TlCsH₂ (space group R-3m); revTPSS; average DOS within approximately ±0.2 eV of the Fermi level 0.167 states/eV per atom; avg. Fermi velocity vF 6.060 10⁵ m/s
Al₅Cu₂Ag₂Rh (space group Cm), +4.5% shear strain between [001] and [010]; PBEsol; average DOS within approximately ±0.2 eV of the Fermi level 0.259 states/eV per atom
tungsten trisulfide (space group P2₁/c); PBE; formation energy from the elements -0.33 eV/atom
GaAl3As3Bi (space group R3m); PET-MAD-S 1.6+D3(BJ) (machine-learned potential); frequency of the lowest Γ-point optical mode (negative values denote imaginary frequencies) 39.33 cm^-1
Sn₂Cd₃Pt₃ (space group Pm), -3% biaxial strain in the (001) plane; PBEsol (remark: doubtful); c-axis lattice parameter 6.600 angstrom; longest Pt bond length in the first coordination shell 3.726 angstrom
Pb2CGe (space group R3m), on the lattice of Sn2CGe; PBE; average nearest-neighbor distance 2.362 angstrom; average distance from the Pb site to the atoms in its nearest-neighbour shell 2.334 angstrom
rock salt calcium telluride (space group Fm-3m); LDA; Poisson's ratio (Hill) 0.245; longitudinal wave speed cL in a polycrystal 4.178 km/s; polycrystalline shear wave velocity 2.428 km/s; Debye temperature ΘD from the average sound velocity 257.8 K
TaCuS₃ (space group Pnma), -0.75% uniaxial strain along [001]; PBEsol; volume 18.9 Å^3/atom; vs observed: unstrained TaCuS3 (Pnma): volume = 19.80 Å³/atom (diffraction)